According to HSEsol, a (100)-oriented film of Rb2MgHF3 (approximately 10 Å in thickness, {100}-oriented with respect to the parent tetragonal axes) has an ionization energy of 5.36 eV.
According to hybrid DFT (HSE06), a neutral Rh vacancy in RhCo2Al3 in P4/mmm (24-atom cell) has a density of states within about 0.4 eV of the Fermi level of 0.265 states/eV per atom, a spin polarisation near the Fermi level of 6.76 %, a net spin moment of the cell of 5.248 μB and a largest spin moment on one atom of 1.161 μB.
According to DFT (r2SCAN), a Hg-for-Zn substitution in zinc carbodiimide in I-42d, tetragonal (1 out of 12) has a substitution energy of 2.55 eV.
At the DFT (r2SCAN) level, ZrAuCuNi3 in R3m shows an energy of mixing from ZrAuCu4 and ZrAuNi4 in the F-43m structure of -2.073 meV/atom.
According to DFT (LDA), a neutral S-site vacancy in a sheet of Ga2TeS (32 atoms per supercell) has an ionization energy of 5.39 eV.
According to MACE-MPA-0 (machine-learned potential), tetrataenite (FeNi) has a volume of 11.4 Å³/atom. In experiments on it, the volume is 11.49 Å³/atom (diffraction).
According to DFT-PBEsol, UW3N8 in Pm-3m, cubic has an energy of formation of -0.15 eV/atom.
At the r2SCAN+SOC level, the (100) surface of BaZrIr in P4/nmm (7.0 Å film) shows a surface energy of 1.11 J/m2.